Re2OsSi2 [I4/mmm] by anisotropic Eliashberg theory in r²SCAN => anisotropic Eliashberg T_c (r2SCAN) 0.6 K
Sr4NiPdCu2 [Pm, monoclinic] by anisotropic Eliashberg theory in r²SCAN => anisotropic Eliashberg T_c (r2SCAN) 0.0 K
Hf3Ir3GeSi2 [P-62m] by anisotropic Eliashberg theory in r²SCAN => anisotropic Eliashberg T_c (r2SCAN) 2.3 K
LaGeH [Cmcm, orthorhombic] by anisotropic Eliashberg theory in r²SCAN => anisotropic Eliashberg T_c (r2SCAN) 0.0 K
SrSiH [R-3m, rhombohedral] by anisotropic Eliashberg theory in r²SCAN => anisotropic Eliashberg T_c (r2SCAN) 0.3 K
LuRu2Si2 [I4/mmm] by anisotropic Eliashberg theory in r²SCAN => anisotropic Eliashberg T_c (r2SCAN) 0.0 K
InTaS2 [P-6m2, hexagonal] by anisotropic Eliashberg theory in r²SCAN => anisotropic Eliashberg T_c (r2SCAN) 1.6 K
calcium-intercalated graphite (CaC6) by anisotropic Eliashberg theory in r²SCAN => anisotropic Eliashberg T_c (r2SCAN) 14.6 K [expt.: superconducting temperature = 11.5 K (highest reported value)]
YB2C2 [P4/mbm, tetragonal] by anisotropic Eliashberg theory in r²SCAN => anisotropic Eliashberg T_c (r2SCAN) 2.8 K [expt.: superconducting temperature = 1 K (by heat capacity, on a textured polycrystal)]
Li4RhH4 [I4/m] by anisotropic Eliashberg theory in r²SCAN => anisotropic Eliashberg T_c (r2SCAN) 0.1 K
LuThNH3 [P3m1, trigonal] by anisotropic Eliashberg theory in r²SCAN => anisotropic Eliashberg T_c (r2SCAN) 25.0 K
ScTi2AlC [P4/mbm, tetragonal] by anisotropic Eliashberg theory in r²SCAN => anisotropic Eliashberg T_c (r2SCAN) 0.2 K
Hf3Tc2Zn [P-3m1, trigonal] by anisotropic Eliashberg theory in r²SCAN => anisotropic Eliashberg T_c (r2SCAN) 0.0 K
Hf3Tc3BeGe2 [P-62m, hexagonal] by anisotropic Eliashberg theory in r²SCAN => anisotropic Eliashberg T_c (r2SCAN) 0.9 K
Nb12AlGe2Te [Fm-3, cubic] by anisotropic Eliashberg theory in r²SCAN => anisotropic Eliashberg T_c (r2SCAN) 24.2 K
SrMg2Ga2 [I4/mmm, tetragonal] by anisotropic Eliashberg theory in r²SCAN => anisotropic Eliashberg T_c (r2SCAN) 0.0 K